Computed values

| Crystal | Symmetry | Case | measured | Theory | Result |
|---|---|---|---|---|---|
| trigonal HgCdTe2 | P3m1 | uniaxial [11-20] strain of +1%, laterally clamped | - | PET-OMAD-S (machine-learned potential) | energy difference ΔE with respect to the unstrained lattice 0.594 meV/atom; applied uniaxial stress (σ > 0 for tension) 0.551 GPa |
| Sc6YN7 | R-3m | - | - | PBE | formation energy -1.87 eV per atom |
| wurtzite HgSe | P63mc | - | HgSe (F-43m): volume 27.98 Å³/atom (diffraction) | PBEsol | V/N 28.9 Å³/atom |
| monoclinic Zn5MgO6 | Cm | - | - | rigid-ion Morse (force field) | polycrystalline shear modulus in the Voigt-Reuss-Hill approximation 37.52 GPa; VRH-averaged elastic modulus E 103.6 GPa; ν_H 0.381; polycrystalline longitudinal sound velocity 6.068 km/s; shear sound speed (polycrystalline) 2.663 km/s; elastic Debye temperature θ_D 394.4 K |
| BiInGa2O6 | R3 | +3.6% shear strain between [1-100] and [0001] | - | PBEsol | energy difference ΔE with respect to the unstrained lattice 2.637 meV/atom; shear stress 1.912 GPa |
| cubic LiH (lithium hydride) | Fm-3m | - | volume 8.16 Å³/atom (diffraction) | SCAN | V/N 8.1 Å³/atom |
| In3Se2S | Cm | - | - | PBE+D3(BJ) | formation energy -0.51 eV per atom |
| trigonal Al2InBP4 | P3m1 | -0.75% uniaxial strain parallel to [0001] | - | HSE06@PBE | calculated minimum direct band gap 0.919 eV |
| rhombohedral NaNbO3 (sodium metaniobate) | R3c | - | NaNbO3 (Pbcm): band gap 3.48 eV | r²SCAN | calculated VBM–CBM gap 3.22 eV |
| cubic Au (gold) | Im-3m | - | - | RPBE | N(E) within ~0.2 eV of E_F 0.296 states/eV per atom; ⟨v_F⟩ 13.62 10⁵ m/s |
| cubic PtGe (platinum monogermanide) | F-43m | - | - | LDA (VWN) | N(E) within ~0.2 eV of E_F 0.426 states/eV per atom; ⟨v_F⟩ 9.350 10⁵ m/s |
| monoclinic VTi2WO8 | Pm | - | - | HSE06 | magnetization M 0.17 μ_B/atom |